DFT results

hexagonal YZn3PAs2 in P-6m2, +1.5% biaxial strain in the (11-20) plane / PET-OMAD-S (machine-learned potential) / energy relative to the unstrained cell: 3.628 meV/atom / mean in-plane stress, positive in tension: 1.510 GPa
trigonal InAlN2 in P3m1, -2% biaxial strain in the (11-20) plane / HSE06@PBE / calculated smallest direct gap: 2.149 eV; vs experiment: Al0.5In0.5N (alloy, wurtzite, P63mc): optical gap 2.56 eV (film, sputtered on sapphire, degenerate n-type 10^20-10^21 cm-3, Burstein-Moss shifted)
rhombohedral Cd3Mg4S4Se3 in R3m, +2.4% biaxial strain in the (11-20) plane, other dimensions held / GGA-PBEsol (remark: doubtful: the differences between the cells may be largely numerical noise or rounding) / mean electron mass: 0.16 m_e
monoclinic CoPtGeSi in P21, +2.4% uniaxial strain along [100] / r²SCAN / volume: 13.5 Å³/atom
ScZnInC2 in P-4m2 / PET-OMAD-S (machine-learned potential) / volume: 15.1 Å³/atom
rhombohedral KSbN2O8 in R-3, -3% biaxial strain in the (0001) plane / GGA-PBE / lattice constant a: 4.473 Å / lattice constant c: 24.84 Å / density: 3.668 g/cm³ / mean distance to the nearest neighbour: 1.544 Å / shortest distance from N to its first shell of neighbours: 1.250 Å / longest distance from N to its first shell of neighbours: 1.250 Å
monoclinic In5AlN4P2 in Cm / LDA (remark: doubtful: it includes the strain energy of another functional's geometry) / energy of formation: -0.22 eV/atom
tetragonal SrPbRu2O6 in I-42m, -2% biaxial strain in the (110) plane / GGA-PBEsol / density of states within about 0.2 eV of the Fermi level: 0.647 states/eV per atom / spin polarisation near the Fermi level: -18.16 % / largest spin moment on one atom: 0.597 μB / energy relative to the unstrained cell: 9.950 meV/atom / mean in-plane stress, positive in tension: -6.114 GPa
zinc-blende GaN / GGA-PBEsol / hole mass (harmonic mean over directions): 0.353 m_e; vs experiment: GaN (hexagonal, P63mc): hole mass 0.6 m_e (298 K)
Li4Cd2SnGeS8 in Pm, at 0.5 GPa / HSE / calculated band gap: 3.30 eV
orthorhombic SnO2 in C2221 / GGA-PBE / calculated smallest direct gap: 1.964 eV; vs experiment: SnO2 (tetragonal, P42/mnm): band gap 3.6 eV
cubic CaTaSbO6 in F-43m / GGA-PBE / mean electron mass: 0.36 m_e
monoclinic In2S3 in Cc / r²SCAN / volume: 26.4 Å³/atom; vs experiment: In2S3 (R-3c): volume 21.83 Å³/atom (diffraction)
trigonal HfWVC3 in P-3m1, at 15 GPa / MACE-MPA-0 (machine-learned potential) / volume: 10.1 Å³/atom
hexagonal SiS2 in P6222 / GLLB-SC / hole mass (harmonic mean over directions): 1.070 m_e
triclinic Li3AlAs2Mo2O14 in P-1, +2.4% uniaxial strain along [001], other dimensions held / SevenNet-0+D3(BJ) (machine-learned potential) / energy relative to the unstrained cell: 2.535 meV/atom / uniaxial stress, positive in tension: 2.946 GPa